1. AlB2-type hafnium diboride [P6/mmm, no. 191], uniaxially strained by +1.6% along [0001]: DFT-LDA volume 10 Å³ per atom; vs experiment: unstrained HfB2 (P6/mmm): volume = 9.90 Å³/atom (diffraction)
2. CoCu [R-3m]: PET-OMat-S (machine-learned potential) volume 11 Å³ per atom
3. ordered Zr0.25Ti0.75O2 [Cmmm, no. 65]: GFN1-xTB (tight binding) electron effective mass 1.58 electron masses
4. InGa3Se2S2 [P3m1, no. 156], at a pressure of 6 GPa: PBE+D3(BJ) (remark: doubtful) mean electronic relative permittivity 8.339, long-wavelength refractive index (mean over directions) 2.888
5. ordered ZnS0.75Se0.25 [Pm, no. 6]: Stillinger-Weber (force field) volume 21 Å³ per atom
6. hexagonal close-packed zinc: DFT (PBE) lowest optical phonon at the zone centre (negative if imaginary) 64.83 cm⁻¹
7. BaV2Nb2O9 [Cmc21, no. 36]: PBE+U formation energy -2.9 eV per atom
8. L12 PtAu3, +1% axial strain along [111] at fixed cross-section: MACE-MPA-0 (machine-learned potential) energy relative to the unstrained cell 1.152 meV/atom, uniaxial stress, positive in tension 2.090 GPa